- orthorhombic K₄SnSe₄ (Pnma): r²SCAN+rVV10 electrons per atom (filled shells, K 3p) 6.0, band centre from the valence band top (filled shells, K 3p) -13.21 eV, electrons per atom (filled shells, Sn 5s) 1.2, band centre from the valence band top (filled shells, Sn 5s) -7.38 eV, electrons per atom (filled shells, Sn 5p) 2.2, electrons per atom (filled shells, Se 4p) 5.0
- Ca3Cu2Au4 (C2/m): r2SCAN meta-GGA states at the Fermi level 0.33 per eV per atom
- trigonal Li₂Nb₂SeS₃ (P3m1): r2SCAN meta-GGA field gradient Vzz (Se) -2.37 ×10²¹ V/m², field gradient's asymmetry (Se) 0.00
- Li4Ba3Bi4 (Immm): r²SCAN+rVV10 interband ε2 (0.5 eV) 1.2, interband ε2 (0.75 eV) 1.3, interband ε2 (1 eV) 2.2, interband ε2 (1.25 eV) 3.1, interband ε2 (1.5 eV) 3.7, interband ε2 (2 eV) 4.4
- tetragonal La₂FeIr₃As₄ (P4̄m2): r2SCAN meta-GGA volume 19 Å³/atom
- Co5Pt6Cu (Cmmm): r2SCAN meta-GGA sizes of spin moments (with spin-orbit coupling, Co) 2.22 μB, sizes of spin moments (with spin-orbit coupling, Pt) 0.35 μB, net spin moment (with spin-orbit coupling) 12.63 μB per formula unit
- MgPd3B (P4/mbm): r2SCAN meta-GGA formation energy -0.5 eV/atom
- tetragonal HfTiCu₂Ge₄ (P4mm): r2SCAN meta-GGA electrons per atom (filled shells, Ge 4s) 1.4, band centre from the Fermi level (filled shells, Ge 4s) -8.80 eV, electrons per atom (filled shells, Ge 4p) 2.9, band centre from the Fermi level (filled shells, Ge 4p) -3.43 eV
- tetragonal HfCu₂Ga₂ (P4/nmm): r2SCAN meta-GGA colour CIELAB (L*) 74, colour CIELAB (a*) 1, colour CIELAB (b*) 2, colour CIELAB (C*) 3
- Sc3NbN4 (Cmmm): r2SCAN meta-GGA (remark: metallic, and in good metals electrons carry most of the heat) bulk over shear modulus 1.34, longitudinal sound speed 9.54 km/s, transverse sound speed 5.84 km/s, mean sound speed 6.45 km/s, Debye temperature 861 K, minimum lattice thermal conductivity 2.4 W/(m K)
- trigonal RbNaThCl₆ (P3̄1c): HSE06 hybrid DFT calculated band gap 6.8 eV
- orthorhombic Sc₆GeS₄ (Cmcm): r2SCAN meta-GGA absorption of a small sphere in water (400 to 700 nm) 30 μm²/μm³, absorption of a small sphere in water (700 to 1350 nm) 7.8 μm²/μm³
- LaAg2Al (Pnma): r2SCAN meta-GGA width of hyperbolic range 0.00 eV, mean interband ε2 from 800 to 2500 nm 42
- tetragonal SrAgGa₆ (P4/mmm): r2SCAN meta-GGA colour CIELAB (L*) 82, colour CIELAB (a*) -2, colour CIELAB (b*) 0.00, colour CIELAB (C*) 2
- trigonal Li₂UAt₆ (P3̄1m): r²SCAN+rVV10 energy above hull 0.0 meV/atom, density 7.17 g/cm³, formation energy with spin-orbit coupling -0.867 eV/atom
- K3Ag(SCN)4 (P21/c): r2SCAN meta-GGA calculated band gap 4.1 eV
- Ni12Ga3As (P4/mmm): r2SCAN meta-GGA electrons per atom (filled shells, As 4s) 1.7, band centre from the Fermi level (filled shells, As 4s) -12.58 eV, electrons per atom (filled shells, As 4p) 3.7, band centre from the Fermi level (filled shells, As 4p) -5.79 eV
- orthorhombic BaGa₂O₄ (Ama2): r²SCAN + SOC r2SCAN gap with the coupling 3.71 eV
- tetragonal BaSn₂Te₄ (I422): r²SCAN+rVV10 electrons per atom (filled shells, Ba 5p) 6.0, band centre from the Fermi level (filled shells, Ba 5p) -14.13 eV, electrons per atom (filled shells, Sn 5s) 1.7, band centre from the Fermi level (filled shells, Sn 5s) -7.14 eV, electrons per atom (filled shells, Sn 5p) 2.1, electrons per atom (filled shells, Te 5s) 1.8
- tetragonal V₂MoCo (P4/mmm): r2SCAN meta-GGA nearest neighbours (V–Co) 2.58 Å, nearest neighbours (V–Mo) 2.58 Å
- Pd3Au2Sn8 (Cmmm): r2SCAN meta-GGA interband ε2 (3 eV) 13, interband ε2 (5 eV) 5.2
- orthorhombic CaLaPd₁₀ (Pmmm): r2SCAN meta-GGA plasma frequency 4.14 eV, rms Fermi velocity 3.54 ×10⁵ m/s, resistivity times mean free path 11.3 ×10⁻¹⁶ Ω m², lowest plasma frequency 3.45 eV, highest plasma frequency 4.97 eV, resistivity times mean free path along best axis 7.41 ×10⁻¹⁶ Ω m²
- trigonal MnTi₃S₆ (P3̄1c): r2SCAN meta-GGA electrons per atom (filled shells, Mn 3d) 5.3, band centre from the Fermi level (filled shells, Mn 3d) -3.44 eV, electrons per atom (filled shells, Ti 3d) 2.7, band centre from the Fermi level (filled shells, Ti 3d) -3.34 eV, electrons per atom (filled shells, S 3p) 4.7, band centre from the Fermi level (filled shells, S 3p) -3.94 eV
- cubic LaScZnGa (F4̄3m): r2SCAN meta-GGA nearest neighbours (La–Ga) 3.09 Å, nearest neighbours (La–Zn) 3.09 Å, nearest neighbours (Sc–Zn) 3.09 Å
- NpRu2Si2 (I4/mmm): r2SCAN meta-GGA largest spin moment within a sphere 3.62 μB [experiment: ordered moment 1.5 μB (for Np)]
- DyCr6Ge6 (Amm2): r2SCAN meta-GGA bulk modulus 84 GPa
- orthorhombic Y₂AuAl (Amm2): r2SCAN meta-GGA (remark: metallic, and in good metals electrons carry most of the heat) bulk over shear modulus 2.19, longitudinal sound speed 4.22 km/s, transverse sound speed 2.25 km/s, mean sound speed 2.51 km/s, Debye temperature 258 K, minimum lattice thermal conductivity 0.58 W/(m K)
- monoclinic RbBa₂PuI₈ (P2/m): r²SCAN+U mean Bader charge (Rb) 0.84 e, mean Bader charge (Ba) 1.54 e, mean Bader charge (Pu) 1.83 e, mean Bader charge (I) -0.72 e
- monoclinic Na₃Y₂PuO₆ (C2/m): r2SCAN meta-GGA volume 14 Å³/atom
- monoclinic K₂CoPt₂S₄ (C2/m): r2SCAN meta-GGA largest spin moment within a sphere 1.02 μB
- tetragonal Sc₂FeRh₅B₂ (P4/mbm): r2SCAN meta-GGA resistivity times mean free path along worst axis 56.0 ×10⁻¹⁶ Ω m², spin polarisation of current 44 %
- tetragonal LaYS₂ (P4/mmm): r2SCAN meta-GGA reflectance (450 nm) 27 %, reflectance (550 nm) 47 %, reflectance (633 nm) 71 %, reflectance (650 nm) 73 %